Q: What does PBEsol give for B2 CoFe?
A: The volume is 11.1 Å³ per atom.
In experiments on CoFe (Pm-3m), the volume is 11.66 Å³/atom (diffraction).

Q: What does GFN1-xTB (tight binding) give for ordered Si₀.₁₂₅Ge₀.₈₇₅ [P4̄3m]?
A: The highest zone-centre vibration of the computed cell is 305.3 cm⁻¹ and the energy of mixing from Ge and Si in the Fd-3m structure is -18.91 meV/atom.

Task: estimate the r2SCAN result for KNa₂TaNb₂O₉ [Pm].
Answer: mean electron mass 0.50 electron masses

Task: estimate the rVV10 result for a 2D slab of ordered InSe₀.₅S₀.₅ [R3m] (1 layer).
Answer: mean electron mass 0.20 electron masses

Task: estimate the PBE result for IrCo2Ni3Al6 [I4/mmm].
Answer: lattice constant a 4.064 Å and lattice constant c 17.86 Å

Task: estimate the PBE result for the (100) surface of alpha-ZrSi [Pnma] (13.9 Å film) (remark: doubtful: it includes the strain energy of another functional's geometry).
Answer: surface energy 2.36 J/m²

Task: estimate the PBEsol result for the (111) surface of SnF2 [Fm-3m] (6.7 Å film).
Answer: computed smallest direct gap 3.973 eV

Q: What does PBEsol give for a Pd_Cu⁰ center (site 2 of 2) in PdCu₃ [P4/mmm] (under -2% of biaxial strain in the (001) plane, 32-atom cell)?
A: The density of states within about 0.4 eV of the Fermi level is 0.374 states/eV per atom.